DFT results

MACE-MPA-0 (machine-learned potential) gives CSi3 [#143] a volume of 15.0 Å³/atom.
PBE predicts that trigonal Te [P3121] has a volume of 34.5 Å³/atom. Experimentally, Te (P3121) has a volume of 33.94 Å³/atom (diffraction).
PBE+D3 gives ZnCdTe2 [P-4m2] a volume of 32.0 Å³/atom.
SevenNet-0 (machine-learned potential) gives CoNiGeSi [P21/m] a volume of 12.6 Å³/atom.
PET-OMat-S (machine-learned potential) predicts that HfZr2Si3N8 [#1] has a volume of 12.0 Å³/atom.
PBE predicts that Mg2CdZnO4 [#156] has a volume of 13.4 Å³/atom.
PBEsol gives Ni3In2Bi2 [C2/m] a volume of 18.8 Å³/atom.
PBEsol gives Ca2Cu [#62] a volume of 29.3 Å³/atom.